DFT results

Compound, experimental value, Theory, Aggregate shear modulus [GPa], Young's modulus of a randomly oriented polycrystal [GPa], ν_iso, C11 [GPa], C12 [GPa], C13 [GPa]
cubic perovskite barium zirconium oxide, "shear modulus 103 GPa (cubic perovskite), Young's modulus 240.5 GPa (polycrystal, 96% dense, 298 K), Poisson's ratio 0.237 (polycrystal, 96% dense, 298 K)", revPBE+D3, 95.0, 236, 0.241, 302, 76.6, 76.6